Computed values

Crystal & Symmetry & System & experiment & Functional & Remark & Result \\
\hline
Cr3Cs2KTe6 & C2/m, No. 12 & - & - & HSE06 hybrid DFT & doubtful: it includes the strain energy of another functional's geometry & mixing enthalpy with respect to R-3m CsCrTe2 and R-3m KCrTe2 8.116 meV per atom \\
CaPt4Si2 & P42/mnm, No. 136 & neutral interstitial silicon (Si_i), 28 atoms/cell & - & r2SCAN meta-GGA & - & density of states N(E) averaged over approximately E_F ± 0.4 eV 0.335 states/eV per atom \\
Al8CoNiPt2Ru4 & I4/mmm, No. 139 & - & - & GGA-PBEsol & - & magnetic moment 0.03 μB per atom \\
MnPPt5 & P4/mmm, No. 123 & - & saturation moment per atom = 0.6414 μB (layered tetragonal, single crystal, in a saturating field, 2 K, magnetisation) & DFT-LDA & - & magnetic moment 0.63 μB per atom \\
LaNiO2 & P4/mmm, No. 123 & - & - & HSE06 hybrid DFT & - & density of states N(E) averaged over approximately E_F ± 0.4 eV 0.159 states/eV per atom; max. atomic spin moment m_s 1.038 μB \\
(001)-oriented GaIrY surface & Pnma, No. 62 & slab thickness = 7.7 Å & - & DFT-LDA & - & E_vac − E_F 2.66 eV \\
(010)-oriented Al2FeLiO6 surface & C2/m, No. 12 & slab thickness = 12.6 Å & - & r2SCAN meta-GGA & not the ground state & max. atomic spin moment m_s 2.562 μB \\
AgCu2Ni & R-3m, No. 166 & - & - & HSE06 hybrid DFT & - & calculated energy gap 0.00 eV \\